{"compound": "WMo2S2Se4", "system": "sheet", "method": "PBE", "ionization energy [eV]": 5.4}
{"compound": "(100) In2AlAs3 surface", "space_group": "I-4m2", "system": "film thickness 6.3 Å", "method": "PBE", "ionization energy [eV]": 5.0}
{"compound": "α-SnO", "system": "neutral oxygen-site vacancy, 32-atom supercell at -0.75% (001) epitaxial strain", "method": "PBE+D3(BJ)", "mean outward NN displacement Δr around the defect [angstrom]": -0.048, "max. displacement of host atoms [angstrom]": 0.054}
{"compound": "ordered Ga0.5Al0.5N", "space_group": "P4/mmm", "system": "biaxially strained by +0.8% in the (001) plane", "method": "PBEsol", "lattice parameter a [angstrom]": 2.951, "lattice constant c [angstrom]": 4.114}
{"compound": "SnHgS2", "space_group": "R3m", "system": "sheet, 1 layer", "method": "HSEsol", "remark": "doubtful", "ionization energy [eV]": 6.4}
{"compound": "Si6C5Ge", "space_group": "P1", "system": "neutral silicon-site vacancy (site 4 of 6), 36-atom supercell", "method": "PBEsol", "density of electronic states g(E) within roughly 0.4 eV on either side of the Fermi level [states/eV per atom]": 0.183}
{"compound": "WSSe", "space_group": "R3m", "method": "PBE+D3(BJ)", "hole effective mass (harmonic mean over directions) [m₀]": 0.712}
{"compound": "GaInO3", "space_group": "R-3", "system": "(0001) surface, 4.7 Å film", "experiment": "bulk GaInO3 (β-Ga2O3 type, C2/m): band gap = 3.3 eV (approximate)", "method": "PBE0@PBE", "calculated smallest direct gap [eV]": 3.742}
{"compound": "CaSn3Se2S2", "space_group": "P4/mmm", "method": "vdW-DF-C09", "volume per atom [Å³/atom]": 26}
{"compound": "(110) rutile MgF2 surface", "system": "film thickness 9.8 Å", "experiment": "bulk MgF2 (P42/mnm): band gap = 12.2 eV", "method": "PBE0", "calculated energy band gap [eV]": 8.8}
{"compound": "(110) RuNiGe2 surface", "space_group": "P4/mmm", "system": "film thickness 6.4 Å", "method": "PBE", "density of electronic states g(E) within roughly 0.2 eV on either side of the Fermi level [states/eV per atom]": 0.694}
{"compound": "Ba3TiNb2O9", "space_group": "P-3m1", "method": "RPBE", "remark": "doubtful: it includes the strain energy of another functional's geometry", "E_f [eV per atom]": -2.9}
{"compound": "SnSe2", "space_group": "Fd-3m", "experiment": "SnSe2 (P-3m1): volume = 25.64 Å³/atom (diffraction)", "method": "PET-OMAD-S (machine-learned potential)", "volume per atom [Å³/atom]": 26}
{"compound": "CsCuHfN2", "space_group": "P-4m2", "method": "PBE+U", "volume per atom [Å³/atom]": 20}
{"compound": "Sc3CuS3Se2", "space_group": "P-62m", "method": "LDA", "remark": "doubtful: it includes the strain energy of another functional's geometry", "E_f [eV per atom]": -1.2}
{"compound": "CdI2-type PtSe2", "system": "chlorine-on-selenium substitution, 1 in every 18 substituted", "method": "rev-vdW-DF2", "density of electronic states g(E) within roughly 0.4 eV on either side of the Fermi level [states/eV per atom]": 0.298}
{"compound": "(11-20) CoNi2Si6 surface", "space_group": "P-3m1", "system": "film thickness 5.7 Å", "method": "LDA", "remark": "doubtful: it includes the strain energy of another functional's geometry", "γ_surf [J m-2]": 1.9}
{"compound": "(110) FePtNi2 surface", "space_group": "Pmmm", "system": "film thickness 6.3 Å", "method": "PBEsol", "work function [eV]": 5.3}
{"compound": "GaAlPSb", "space_group": "Cm", "system": "neutral phosphorus antisite on the antimony site, -1.5% biaxial strain in the (10-10) plane of the ordered structure, 36-atom supercell", "method": "PBEsol", "mean outward NN displacement Δr around the defect [angstrom]": -0.200, "max. displacement of host atoms [angstrom]": 0.222}
{"compound": "(111) antifluorite Li2O surface", "system": "film thickness 13.2 Å", "method": "MS2", "remark": "doubtful: it includes the strain energy of another functional's geometry", "γ_surf [J m-2]": 0.6}
{"compound": "Al2ZrO5", "space_group": "Cmcm", "method": "PBE", "remark": "doubtful: it includes the strain energy of another functional's geometry", "E_f [eV per atom]": -3.1}
{"compound": "corundum-type Ga2O3", "experiment": "density = 6.44 g/cm³ (corundum, calculated from unit cell), a = 4.979, c = 13.429 Å (α (corundum type), 297 K, X-ray diffraction)", "method": "PBE", "crystal density [g/cm³]": 6.159, "average nearest-neighbor distance ⟨dNN⟩ [angstrom]": 1.955, "lattice parameter a [angstrom]": 5.066, "lattice constant c [angstrom]": 13.64, "mean Ga–neighbor distance (6 nearest neighbors) [angstrom]": 2.032}
{"compound": "(010) TaNb2P3 surface", "space_group": "Cc", "system": "film thickness 7.0 Å", "method": "PBEsol", "average nearest-neighbor distance ⟨dNN⟩ [angstrom]": 2.440, "distance between the top and bottom atomic planes of the slab [angstrom]": 6.108, "shortest interatomic distance d_min [angstrom]": 2.364}
{"compound": "Ti2CoAl3", "space_group": "Pmm2", "system": "neutral aluminum-site vacancy (site 5 of 6), 48-atom supercell", "method": "PBEsol", "mean outward NN displacement Δr around the defect [angstrom]": -0.109, "max. displacement of host atoms [angstrom]": 0.461}
{"compound": "GeSi13", "space_group": "R3m", "system": "antimony-on-silicon substitution (site 7 of 13), doped with 2.56% antimony", "method": "PBE", "lattice parameter a [angstrom]": 3.896, "lattice constant c [angstrom]": 66.68, "mean dopant-site bond length (CN = 4) [angstrom]": 2.597, "atomic volume change ΔΩ/Ω0 [%]": 1.165}
{"compound": "rhombohedral Bi", "space_group": "R-3m", "system": "(0001) surface, 7.7 Å film", "experiment": "Bi (phase not stated): mean surface energy = 0.501 J/m² (509 to 518 K)", "method": "PET-MAD-S 1.6 (machine-learned potential)", "γ_surf [J m-2]": 0.2}
{"compound": "HfZrCu", "space_group": "I4mm", "method": "PET-MAD-S 1.6 (machine-learned potential)", "lowest ω_opt(Γ) (< 0 if imaginary) [1/cm]": 137.5}
{"compound": "CrSiTe3", "space_group": "R-3", "method": "PET-OMat-S (machine-learned potential)", "remark": "doubtful: it includes the strain energy of another functional's geometry", "E_f [eV per atom]": -0.2}
{"compound": "(111) vacancy-ordered double perovskite K2PtBr6 surface", "system": "film thickness 18.3 Å", "method": "SCAN", "conduction band minimum below the vacuum level [eV]": 5.0}
{"compound": "HfZr3Se7S", "space_group": "C2", "method": "revTPSS", "remark": "doubtful: it includes the strain energy of another functional's geometry", "excess enthalpy over a mechanical mixture of C222 HfZr3S8 and C222 HfZr3Se8 [meV atom⁻¹]": -0.666}
{"compound": "hcp Pd", "space_group": "P63/mmc", "system": "(0001) surface, 13.7 Å film", "method": "PBE", "density of electronic states g(E) within roughly 0.2 eV on either side of the Fermi level [states/eV per atom]": 2.383}
{"compound": "(010) Ga2Al2P3As surface", "space_group": "Cm", "system": "film thickness 9.8 Å", "method": "r²SCAN+rVV10", "remark": "doubtful: it includes the strain energy of another functional's geometry", "γ_surf [J m-2]": 1.1}